compound & space group & case & lab value & method & remark & result \\
\hline
triclinic Ti₂TaMoC₃ & P-1 & - & - & r²SCAN & - & cell length a 5.328 Å; unit cell dimension b 6.151 Å; c-axis length 6.155 Å; density ρ 8.248 g/cm3; mean distance to the closest neighbouring atom 2.106 Å; shortest center-to-vertex distance in the C coordination polyhedron 2.088 Å \\
tetragonal Sc₂TiIn & P4/mmm & - & - & PET-OMat-S (machine-learned potential) & - & minimum optical phonon frequency ω_min at the Γ point (imaginary modes negative) 121.5 cm-1 \\
Mg4RhHg2Ag & R-3m & - & - & GGA-PBEsol & - & computed bandgap 0.00 eV \\
trigonal CsYMnCl₆ & P-31c & - & - & BLYP & - & net magnetization 0.56 μ_B/atom \\
orthorhombic Sr₆ZnAl & Cmmm & - & - & r²SCAN & doubtful & energy relative to the I4/mmm ordering -1.727 meV atom⁻¹ \\
tetragonal Na₂BaSiSe₄ & I-42m & - & - & MS2 & doubtful: it includes the strain energy of another functional's geometry & ΔH_f -1.25 eV per atom \\
tetragonal FeIrPt₆ & I4/mmm & (001) biaxial strain, ε = +2% & - & GGA-PBEsol & - & average volume per atom 14.8 Å³/atom \\
orthorhombic Ge₂SnSiO₈ & Pmmm & ε_[001] = +2%, uniaxial & - & GGA-PBEsol & - & computed bandgap 1.36 eV \\
monoclinic TiHf₂S₅Se & Cm & - & - & HSE06+D3 & - & density ρ 5.370 g/cm3; mean distance to the closest neighbouring atom 2.484 Å; cell length a 13.54 Å; unit cell dimension b 3.568 Å; c-axis length 8.628 Å; interaxial angle β in the conventional cell 107.2 degrees \\
HfTaNb2S8 & C2/m & +2% biaxial strain in the (100) plane & - & r2SCAN+D3(BJ) & - & D(E) averaged from about 0.4 eV below to about 0.4 eV above E_F 0.399 states/eV per atom; E_strain 9.683 meV atom⁻¹; direction-averaged in-plane stress σ_ip (positive for tension) 3.665 GPa \\
tetrabasic lead sulfate (Pb₅SO₈) & - & (001) biaxial strain, ε = +2% & unstrained Pb5SO8 (P21/c): volume = 17.52 Å³/atom (diffraction) & r²SCAN & - & average volume per atom 18.4 Å³/atom \\
monoclinic AsOF & Cc & (100) biaxial strain, ε = +1% & - & HSE06+D3 & - & computed bandgap 5.56 eV \\